Computed values

With HISS, we obtain for a neutral Pd vacancy in W2Ir9Pd (space group P4/mmm) (48-atom cell) a density of states within about 0.4 eV of the Fermi energy of 0.404 states/eV per atom.

Calculations on neutral antisite lanthanum on the gallium sublattice (4-fold site) in La2Au4Ga3Si (space group P-4m2) (simulation box of 30 atoms) with DFT-PBEsol yield a density of states within about 0.4 eV of the Fermi energy of 0.485 states/eV per atom.

With DFT (r2SCAN), we obtain for Ti16Al15Ge (space group I4/mmm) a density of states within about 0.4 eV of the Fermi energy of 0.771 states/eV per atom.

Calculations on a copper atom occupying an iron lattice site (next to 4 Al and 10 Fe) in Fe3Al (space group P4/mmm) (1 of 24 replaced) with DFT (r2SCAN) yield a density of states within about 0.4 eV of the Fermi energy of 0.555 states/eV per atom, a spin polarization near EF of -37.83 %, a net μ_spin per cell of 57.24 μ_B and a maximum spin magnetic moment on a single atom of 2.776 μ_B.

Calculations on WTiMo2S8 (space group P3m1) with DFT-PBEsol yield a density of states within about 0.4 eV of the Fermi energy of 0.138 states/eV per atom.

With BEEF-vdW, we obtain for Zr3Ti3Sn2 (space group Pm) a density of states within about 0.4 eV of the Fermi energy of 1.089 states/eV per atom and an energy relative to the composition-weighted average of Ti3Sn and Zr3Sn in their Pmmn forms of 30.29 meV atom⁻¹.

With DFT-PBEsol, we obtain for a neutral interstitial fluorine atom in Ce3CoAlS7 (space group P63) (simulation box of 24 atoms) a density of states within about 0.4 eV of the Fermi energy of 1.962 states/eV per atom, a spin polarization near EF of 64.40 %, a net μ_spin per cell of 7 μ_B and a maximum spin magnetic moment on a single atom of 1.318 μ_B.

Calculations on Hf2CoAu (space group P21/m) with DFT (r2SCAN) yield a density of states within about 0.4 eV of the Fermi energy of 0.575 states/eV per atom.

Calculations on C substituting for B in Ta2CrB2 (space group P4/mbm) (1 in 12) with r2SCAN+rVV10 yield a density of states within about 0.4 eV of the Fermi energy of 0.263 states/eV per atom.

With TM, we obtain for a neutral vacant rhodium site in RhCuAl2 (space group Fm-3m) (simulation box of 32 atoms) a density of states within about 0.4 eV of the Fermi energy of 0.381 states/eV per atom.

Calculations on Pb substituting for Sn in ZrCuSn (space group P-6m2) (1 in 12) with r2SCAN+SOC yield a density of states within about 0.4 eV of the Fermi energy of 0.420 states/eV per atom.

Calculations on a neutral vacant barium site (14-fold site) in Ba3Al5 (space group P63/mmc) (simulation box of 32 atoms) with vdW-DF-cx yield a density of states within about 0.4 eV of the Fermi energy of 0.531 states/eV per atom.

Calculations on a neutral O interstitial in ZrTiMo2Si4 (space group Pmm2) (32-atom cell) with DFT (r2SCAN) yield a density of states within about 0.4 eV of the Fermi energy of 0.579 states/eV per atom.

With OFR2, we obtain for neutral antisite silver on the gold sublattice (next to 8 Ag and 4 Au) in Au3Ag2 (space group P4/m) (simulation box of 30 atoms) a density of states within about 0.4 eV of the Fermi energy of 0.259 states/eV per atom.

With hybrid DFT (HSE06), we obtain for a gallium atom occupying an aluminum lattice site in Zr2ZnAl (space group I4/mmm) (1 of 8 replaced) a density of states within about 0.4 eV of the Fermi energy of 0.597 states/eV per atom.

With r2SCAN-L, we obtain for Zr2MoRh (space group Fm-3m) (remark: doubtful) a density of states within about 0.4 eV of the Fermi energy of 0.882 states/eV per atom.

Calculations on Sc4Rh2PdZn (space group R-3m) with hybrid DFT (HSE06) yield a density of states within about 0.4 eV of the Fermi energy of 0.448 states/eV per atom.

Calculations on a nickel atom occupying a platinum lattice site in Ir2Pt (space group I4/mmm) (1 of 9 replaced) with DFT (r2SCAN) yield a density of states within about 0.4 eV of the Fermi energy of 1.116 states/eV per atom, a spin polarization near EF of 0.64 % and a maximum spin magnetic moment on a single atom of 0.964 μ_B.

With hybrid DFT (HSE06), we obtain for Ga substituting for Ge in CuGeAsS (space group R3m) (1 in 13) a density of states within about 0.4 eV of the Fermi energy of 0.122 states/eV per atom.

With r2SCAN+rVV10, we obtain for Hf2Zr2Ir2CoNi (space group P-4m2) a density of states within about 0.4 eV of the Fermi energy of 0.678 states/eV per atom, a spin polarization near EF of 7.53 % and a maximum spin magnetic moment on a single atom of 1.736 μ_B.

With AM05, we obtain for Si substituting for Al (site 3 of 7) in CuAl3 (space group P-3m1) (8.33% Si) a density of states within about 0.4 eV of the Fermi energy of 0.379 states/eV per atom.

Calculations on Mo3Re2S7Te3 (space group Cm) with rVV10 (remark: doubtful: the average over energy may be far from the value at the Fermi level itself, and can even change the other way) yield a density of states within about 0.4 eV of the Fermi energy of 0.228 states/eV per atom.

Calculations on Zn substituting for Al in Ti4Al3 (space group Cmmm) (1 in 12) with hybrid DFT (HSE06) yield a density of states within about 0.4 eV of the Fermi energy of 0.463 states/eV per atom.

With vdW-DF3-opt1, we obtain for a gold atom occupying a rhodium lattice site in HfRh2Ga (space group P4/mmm) (1 of 16 replaced) a density of states within about 0.4 eV of the Fermi energy of 0.550 states/eV per atom.

With DFT (LDA), we obtain for a neutral interstitial lithium atom in MoReS3Te (space group Pm) (simulation box of 24 atoms) a density of states within about 0.4 eV of the Fermi energy of 0.419 states/eV per atom.

Calculations on Ti8C3N5 (space group P-1) with HISS yield a density of states within about 0.4 eV of the Fermi energy of 0.265 states/eV per atom.

With DFT (r2SCAN), we obtain for Ni substituting for Nb in 1T-NbSe2 (space group P-3m1) (25% Ni) a density of states within about 0.4 eV of the Fermi energy of 0.564 states/eV per atom.

With DFT (LDA), we obtain for a neutral vacant tin site (next to 2 Ge and 2 Si) in ordered Sn0.25Ge0.625Si0.125 (space group Pm) (simulation box of 32 atoms) a density of states within about 0.4 eV of the Fermi energy of 0.249 states/eV per atom.

With DFT-PBEsol, we obtain for a calcium atom occupying a strontium lattice site (4-fold site) in Sr3Mg2 (space group P4/mbm) (1 of 18 replaced) a density of states within about 0.4 eV of the Fermi energy of 1.057 states/eV per atom.

As measured, Co (P63/mmc) has an ordered moment of 1.71 μB (powder, for Co). Calculations on alpha-Co (space group P63/mmc) with DFT (r2SCAN) yield a density of states within about 0.4 eV of the Fermi energy of 0.836 states/eV per atom, a spin polarization near EF of -71.68 % and a maximum spin magnetic moment on a single atom of 1.816 μ_B.

Calculations on In substituting for Pd in TiPd (space group P4/mmm) (1 in 16) with DFT (r2SCAN) yield a density of states within about 0.4 eV of the Fermi energy of 1.115 states/eV per atom.

Calculations on Hf3Zn2Pb (space group P4/mmm) with hybrid DFT (HSE06) yield a density of states within about 0.4 eV of the Fermi energy of 0.536 states/eV per atom.